First-principles data

monoclinic PdTeSe (P21/c, No. 14), -0.8% uniaxial strain along [010]; HSE; density of states within about 0.4 eV of the Fermi level 0.382 states/eV per atom
monoclinic Hf2TiSSe5 (Cm, No. 8); rVV10; formation energy -1.27 eV/atom
Ti2Hf3WC3 (P3m1); r²SCAN; formation energy -0.62 eV/atom
tetragonal Cd2GeSiN4 (I-4, No. 82); PET-OMat-S (machine-learned potential) (remark: without LO-TO splitting); highest zone-center phonon frequency 807 cm-1
tetragonal MgZn8 (I4/mmm, No. 139); GGA-PBEsol; density 6.861 g/cm³; mean distance to the nearest neighbour 2.683 Å; lattice constant a 8.301 Å; lattice constant c 3.845 Å; mean distance from the Zn site to its 12 nearest neighbours 2.746 Å
cubic InGa2Sn (Fm-3m, No. 225); LAK; volume 24.8 Å³/atom
tetragonal CdZnGa6 (P4/mmm, No. 123); r²SCAN; volume 18.0 Å³/atom
MgCdSeS (Cc); r²SCAN; mean electron effective mass 0.21 m_e
tetragonal FePdPt2 (P4/mmm, No. 123), -0.75% uniaxial strain along [110]; r²SCAN (remark: doubtful); mean Fermi velocity 3.945 10⁵ m/s; spin polarisation near the Fermi level -45.31 %
SrNiSeO6 (P312), at 4 GPa; GGA-PBEsol; volume 11.9 Å³/atom
hexagonal PtNi5 (P-6m2, No. 187), -0.75% biaxial strain in the (0001) plane; GGA-PBEsol; lattice constant a 2.546 Å; lattice constant c 12.18 Å; density 11.86 g/cm³; mean distance to the nearest neighbour 2.454 Å; shortest distance from Pt to its first shell of neighbours 2.546 Å; longest distance from Pt to its first shell of neighbours 2.649 Å
cubic MgHg3S4 (P-43m, No. 215); TM; volume 25.0 Å³/atom
trigonal Al3PAs2 (P3m1, No. 156), at 1.5 GPa; LDA; theoretical smallest direct gap 2.260 eV
Ag2Ga2SeSTe2 (C2); MACE-MPA-0 (machine-learned potential); volume 27.7 Å³/atom
tetragonal MoPt2Co (P4/mmm, No. 123); r²SCAN; theoretical band gap 0.00 eV
monoclinic BaSrZnTeO6 (Cm, No. 8); r²SCAN; highest zone-centre vibration of the computed cell 724.2 cm⁻¹
rhombohedral Pb3Si4 (R-3m, No. 166); PET-MAD-S 1.6 (machine-learned potential); shear modulus (Hill average) 26.23 GPa; Young's modulus (Hill average) 67.77 GPa; elastic constant C11 92.75 GPa; elastic constant C12 37.30 GPa; elastic constant C13 32.30 GPa; elastic constant C33 98.27 GPa
orthorhombic W2IrRh5 (Amm2, No. 38); BEEF-vdW; volume 14.6 Å³/atom
trigonal Sc2GaAlN4 (P3m1, No. 156); SevenNet-l3i5 (machine-learned potential); shear modulus (Hill average) 59.12 GPa; Young's modulus (Hill average) 157.8 GPa; elastic constant C11 261.7 GPa; elastic constant C12 117.8 GPa; elastic constant C13 115.7 GPa; elastic constant C33 219.4 GPa
monoclinic La6As2SbBi3 (C2/m, No. 12); r²SCAN; lowest optical phonon at the zone centre (negative if imaginary) 46.86 cm⁻¹
baddeleyite TiO2, +3% biaxial strain in the (001) plane, other dimensions held; HSE; theoretical band gap 4.05 eV; vs expt.: unstrained TiO2 (I41/amd): band gap = 3.4 eV
Cr3W5 (Im-3m); PET-OMat-S (machine-learned potential); longitudinal speed of sound in a polycrystal 5.342 km/s; transverse speed of sound in a polycrystal 2.867 km/s; elastic Debye temperature 390.5 K
InAlSb2 (R3m), +1.6% uniaxial strain along [11-20]; r²SCAN; energy relative to the unstrained cell 1.792 meV/atom; uniaxial stress, positive in tension 1.105 GPa
trigonal GeSi7 (P3m1, No. 156), -1% biaxial strain in the (10-10) plane; r²SCAN; theoretical band gap 0.39 eV
monoclinic ZnCdSb4 (Pc, No. 7); r²SCAN; volume 33.5 Å³/atom
hexagonal Mg5HgO6 (P-6m2, No. 187); LDA; formation energy -2.65 eV/atom
cubic Zr2MoAu (Fm-3m, No. 225), +3% biaxial strain in the (001) plane; EAM (force field); lowest optical phonon at the zone centre (negative if imaginary) 97.64 cm⁻¹
ScLaNi4 (F-43m); GGA-PBEsol; density of states within about 0.2 eV of the Fermi level 0.523 states/eV per atom; shear modulus (Hill average) 47.99 GPa; Young's modulus (Hill average) 128.4 GPa; elastic constant C11 181.1 GPa; elastic constant C12 107.8 GPa; elastic constant C44 57.50 GPa
Zn3InAlSe3S3 (P1); r²SCAN; volume 23.2 Å³/atom
Ti2AuNi3Al2 (P-4m2); GGA-PBEsol; volume 13.4 Å³/atom
tetragonal MgCdPbZnSe4 (I-4, No. 82); WC; formation energy -0.65 eV/atom
KAgZrF6 (P312), at 5 GPa; GGA-PBEsol; lowest optical phonon at the zone centre (negative if imaginary) -67.77 cm⁻¹; mean electronic relative permittivity 2.394; long-wavelength refractive index (mean over directions) 1.547; birefringence (extraordinary less ordinary index) -0.085